Cd3Zn5S5Se3 in P3m1, no. 156 | PBEsol | C13 43.23 GPa | C33 119.1 GPa | C44 20.64 GPa | Poisson's ratio from the Hill-averaged bulk and shear moduli 0.335 | longitudinal acoustic velocity (polycrystalline average) 4.466 km s⁻¹ | polycrystalline shear wave velocity 2.225 km s⁻¹
Sr3Zn in P4/mmm | r2SCAN | V/N 42 A^3/atom
Na5PS in P4/mmm | PBEsol+D3 | V/N 21 A^3/atom
SrMgTe2 in R-3m, no. 166 | WC | electron effective mass m* 0.34 m_0
Ti2W2C3 in C2/m, no. 12 | r2SCAN | N(E) within ~0.2 eV of EF 0.331 states/eV per atom
NaCaScF6 in P3 | HSE06 | calculated smallest valence-to-conduction band gap at the same k-point 8.912 eV
BeGePAs in I212121, no. 24 | r2SCAN | electron effective mass m* 0.33 m_0
CsBeBr2Cl in Cmc21, no. 36 | PBEsol+D3(BJ) (remark: doubtful) | hole eff. mass (directional harmonic avg.) 1.754 m_0
CrMo3Ru2 in R-3m, no. 166, (11-20) in-plane biaxial strain of +2.4% | HISS | V/N 15 A^3/atom
Na2HgSiS3Te in Cm, no. 8 | MACE-MPA-0 (machine-learned potential) (remark: without LO-TO splitting) | maximum zone-center phonon frequency (no LO-TO splitting) 499 cm⁻¹
Zr4SiGe3Te2Se2 in Fmm2, no. 42 | SG4 (remark: doubtful: it relaxed to a cell whose proportions differ from the given one's by over 8%) | ΔEf -1.0 eV atom⁻¹
MgBe2Zn2S5 in R3m, no. 160 | r2SCAN (remark: doubtful) | c-axis lattice thermal conductivity at room temperature 7.436 W/m·K
Nb4Au in I4/m, no. 87 | PBEsol | bulk modulus B 187 GPa
Zn2SnSiO6 in R3 | r2SCAN+rVV10 | electron effective mass m* 0.28 m_0
face-centered cubic Ag, (110) in-plane biaxial strain of +0.75% | PBEsol | resistivity ρ at 300 K 2 μΩ·cm [expt.: unstrained Ag (fcc, Fm-3m): resistivity = 1.6 μΩ cm (293 K)]
Sr2GeO4 in Ama2, no. 40, (010) in-plane biaxial strain of -1% | PBEsol | frequency of the lowest Γ-point optical mode (negative values denote imaginary frequencies) 78.86 cm⁻¹ | mean electronic dielectric constant ε∞ 3.459 | mean long-wavelength refractive index 1.860
zircon-type LuVO4 in I41/amd, no. 141, under uniaxial strain of +2% in the [110] direction, other dimensions fixed | PBEsol (remark: without LO-TO splitting) | maximum zone-center phonon frequency (no LO-TO splitting) 890 cm⁻¹ [expt.: unstrained LuVO4 (I41/amd): highest zone-centre phonon = 899 cm⁻¹ (Raman)]
Pd2Cd5Au in Cmmm, no. 65 | HSE06 | N(E) within ~0.2 eV of EF 0.280 states/eV per atom
In2MnCuF6 in Fm-3m, no. 225 | OFR2 | net magnetization 0.4 μB/atom
Ca4Zr3O10 in I4/mmm, no. 139 | HSE06 | density 4.146 g cm⁻³ | mean nearest-neighbour (NN) spacing 2.156 Å | unit-cell edge length a 4.102 Å | c lattice constant 28.29 Å | avg. 1NN shell distance (Ca site) 2.825 Å
L12 Pd3Sn, (111) in-plane biaxial strain of -0.75% | r2SCAN | V/N 16 A^3/atom [expt.: unstrained Pd3Sn (Pm-3m): volume = 15.71 Å³/atom (diffraction)]
HfZrN2O in I4mm, no. 107, +0.5% uniaxial strain parallel to [110] | LDA | calculated band gap Eg 1.6 eV
La4PSbBi2 in P2/m, no. 10 | HSE06 | calculated band gap Eg 0.0 eV
B2NAs in Pmn21, no. 31 | OFR2 | N(E) within ~0.2 eV of EF 0.033 states/eV per atom
Cu2TeBr6 in R-3 | rVV10 | ΔEf -0.6 eV atom⁻¹
HfRh2Pd in P4/mmm, no. 123 | r2SCAN | resistivity ρ at 300 K 13 μΩ·cm
AgCuAl4 in P4/mmm, no. 123 | MACE-MPA-0 (machine-learned potential) | C44 48.00 GPa | Poisson's ratio from the Hill-averaged bulk and shear moduli 0.313 | longitudinal acoustic velocity (polycrystalline average) 5.606 km s⁻¹ | polycrystalline shear wave velocity 2.927 km s⁻¹ | θD from elastic constants 374.6 K
TiNbZn2 in P4/mmm, no. 123, under uniaxial strain of +2% in the [100] direction, other dimensions fixed | r2SCAN (remark: without LO-TO splitting) | maximum zone-center phonon frequency (no LO-TO splitting) 285 cm⁻¹
Sc2AlN3 in I4/mmm, no. 139, at 4.5 GPa | HSE06 | calculated smallest valence-to-conduction band gap at the same k-point 1.419 eV
Mg4Al in Immm, no. 71 | PBEsol | unit-cell edge length a 3.119 Å | b 4.337 Å | c lattice constant 15.60 Å | density 1.955 g cm⁻³ | mean nearest-neighbour (NN) spacing 3.034 Å
InGe2 in C2/m | HSE06 (remark: doubtful; without LO-TO splitting) | maximum zone-center phonon frequency (no LO-TO splitting) 126 cm⁻¹
CdSnZn2Te4 in I-4, no. 82 | HSE06 | unit-cell edge length a 6.584 Å | c lattice constant 12.70 Å | density 5.262 g cm⁻³ | mean nearest-neighbour (NN) spacing 2.748 Å | shortest Sn–X distance (X in the first shell) 3.082 Å | longest Sn bond length in the first coordination shell 3.082 Å